formula, symmetry, system, functional, remark, result, expt.
Ga2Al3PAs4, R3m, -, B3LYP, -, calculated band gap 2.03 eV, -
Hg4ZnSe2Te3, Imm2, -, r2SCAN+D3(BJ), doubtful: it includes the strain energy of another functional's geometry, E_f -0.27 eV atom⁻¹, -
NaLi2Ag3C6, "R32, #155", -, PBEsol, -, low-frequency dielectric constant 6.0, -
MgO, -, sheared by +1.5% between the [001] and [110] axes, WC, -, calculated band gap 4.66 eV, unstrained MgO (Fm-3m): band gap 7.8 eV
Ba2Sr3Pd, "Immm, #71", -, r2SCAN, -, E_f -0.23 eV atom⁻¹, -
Zn3Se2Te, P3m1, -, Stillinger-Weber (force field), without LO-TO splitting, highest-frequency Γ mode without LO–TO splitting 323 cm-1, -
Mg2CdZnS4, "R3m, #160", -, PBEsol, without LO-TO splitting, highest-frequency Γ mode without LO–TO splitting 369 cm-1, -
Ti4In3, "P6/mmm, #191", -, r2SCAN, -, length of lattice vector a 5.520 Å; length of lattice vector c 5.042 Å; calculated density 6.690 g cm⁻³; average nearest-neighbor distance ⟨dNN⟩ 2.683 Å, -
ZrVAg, "P4/nmm, #129", -, rev-vdW-DF2, -, E_f -0.03 eV atom⁻¹, -
CuSn4, "Ccce, #68", uniaxially strained by -2% along [010], r2SCAN, -, DOS within ~0.2 eV of EF 0.404 states/eV per atom; uniaxial tensile stress (negative in compression) -1.887 GPa, -
AlW4, "I4/m, #87", -, EAM (force field), without LO-TO splitting, highest-frequency Γ mode without LO–TO splitting 308 cm-1, -
TeAsI, "P6_3mc, #186", -, LDA, doubtful, low-frequency dielectric constant 39.4, -